With TASK, we obtain for C10H4Br2N4S4 [P21/c] (1 GPa) an electron effective mass of 1.88 m_0. With r²SCAN, we obtain for MgY2Ni4Ge3 [P-4m2] a unit-cell parameter a of 4.038 angstrom, a c of 9.896 angstrom, a density of 6.739 g/cm^3 and a mean NN distance of 2.499 angstrom. With PBEsol, we obtain for chalcopyrite AlAgSe2 (under uniaxial strain of +1.6% in the [110] direction) a 50th-percentile optical transition energy of 4.898 eV, a strain energy of 1.036 meV/atom and a uniaxial stress (+ tensile, − compressive) of 0.869 GPa. Measurements on V3Pd (Pm-3n) find a = 4.816 Å (Cr3Si type). With r²SCAN, we obtain for A15 V3Pd [Pm-3n] a unit-cell parameter a of 4.781 angstrom, a density of 7.879 g/cm^3, a mean NN distance of 2.461 angstrom, a shortest bond length from V to its first coordination sphere of 2.390 angstrom and a longest V–X distance (X = first-shell neighbor) of 2.928 angstrom. With PBEsol, we obtain for ordered In0.5Ga0.5Al2Bi2P [Cm] a computed band-gap energy of 0.0 eV. Calculations on Ca4Sb2S [I-42d] ((001) in-plane biaxial strain of -0.5%) with HSE12s yield a computed band-gap energy of 1.7 eV. Calculations on Cu2MgGeTe4 [Fmm2] with r²SCAN yield a volume of 28 Å³ per atom. With r²SCAN, we obtain for cubic PbTiO3 [Pm-3m] (remark: doubtful) an electron effective mass of 0.72 m_0. Calculations on WVSe3Te [C2/m] with LDA yield a DOS within ~0.4 eV of EF of 0.514 states/eV per atom. Calculations on V3Re3Sb2 [R32] with HSE06 yield a computed band-gap energy of 0.0 eV. With rev-vdW-DF2, we obtain for BiAt3 [R-3] a Hill shear modulus of 6.60 GPa, a VRH Young's modulus of 16.74 GPa, an elastic modulus C11 of 23.59 GPa, an elastic modulus C12 of 7.52 GPa and an elastic modulus C13 of 6.96 GPa. With HSE06, we obtain for AuGe4 [Ccce] ((010) in-plane biaxial strain of -1.2%) a volume of 19 Å³ per atom. Calculations on BiKSSe [R3m] (R3m ordering, 33% unlike pairs) with HSE06 yield a unit-cell parameter a of 4.195 angstrom, a c of 22.73 angstrom, a density of 5.164 g/cm^3 and a mean NN distance of 2.968 angstrom. Calculations on MoV2O8 [Cmm2] ((010) in-plane biaxial strain of +1%) with evGW0@PBEsol yield a computed band-gap energy of 2.5 eV. Calculations on LiAu2Sb [P4/mmm] with PET-MAD-S 1.6 (machine-learned potential) yield a lowest zone-center optical phonon frequency (negative if imaginary) of 52.01 cm⁻¹. As measured, GaP (P63mc) has a band gap of 2.19 eV (nanostructure, film, 10 K, photoluminescence excitation). Calculations on wurtzite GaP [P63mc] with DD-r2SCANH yield a computed band-gap energy of 2.2 eV. Calculations on CoRuTiHf [P4mm] with r²SCAN yield a unit-cell parameter a of 3.124 angstrom, a c of 6.097 angstrom, a density of 10.78 g/cm^3 and a mean NN distance of 2.652 angstrom. Calculations on ordered NaBr0.5I0.5 [P4/mmm] with HSE06 yield a volume of 31 Å³ per atom. With r²SCAN, we obtain for ordered YCo4Si0.5Ge0.5 [Immm] a density of 7.369 g/cm^3, a mean NN distance of 2.488 angstrom, a unit-cell parameter a of 4.888 angstrom, a lattice parameter b of 7.911 angstrom, a c of 8.740 angstrom and an avg. 1NN shell distance (Co site) of 2.576 angstrom. Calculations on Rh3Mn2Ge [P-3m1] (6 GPa) with HSE06 yield a magnetization M of 1.6 μ_B/atom. With HISS, we obtain for Nb8Cd [I4/mmm] a DOS within ~0.2 eV of EF of 0.817 states/eV per atom. With PET-OMat-S (machine-learned potential), we obtain for GaZnCuIr [I-4m2] a bulk modulus of 163 GPa. With HSE06, we obtain for ordered RbSbTe0.5Se1.5 [P1] a computed band-gap energy of 2.0 eV. Calculations on V4N [Pm-3m] (+1% biaxial strain in the (110) plane, other dimensions held) with MACE-MPA-0 (machine-learned potential) yield a strain energy of 3.128 meV/atom and a mean in-plane normal stress in the tension-positive convention of 4.027 GPa. With PET-OMat-S (machine-learned potential), we obtain for SnMg5S5Se [Pm] a lowest zone-center optical phonon frequency (negative if imaginary) of 83.53 cm⁻¹. Calculations on Ni2Mn3Cr [Amm2] with PBEsol yield a volume of 10 Å³ per atom. Calculations on La3LuO [Pm-3m] with r²SCAN yield a Debye temperature from elastic constants of 223.4 K. With HSEsol, we obtain for SrGeV2O8 [P-3] a computed smallest direct gap of 4.795 eV. In experiments on Co0.75Mn0.25 (alloy, Fm-3m), the saturation moment per atom is 0.5 μB (magnetisation). Calculations on Co3Mn [P63/mmc] with r2SCAN-L yield a magnetization M of 0.7 μ_B/atom. With r²SCAN, we obtain for La8Sb3As2S3 [C2/m] (+1% uniaxial strain along [001]) a DOS within ~0.4 eV of EF of 0.376 states/eV per atom, a strain energy of 0.773 meV/atom and a uniaxial stress (+ tensile, − compressive) of 0.816 GPa. Calculations on Bi3Se4 [R-3m] ((0001) in-plane biaxial strain of -3%) with HSE06+D3(BJ) yield a computed band-gap energy of 0.0 eV. With PET-OMat-S (machine-learned potential), we obtain for Y3TiSn2N2 [P3m1] a volume of 19 Å³ per atom.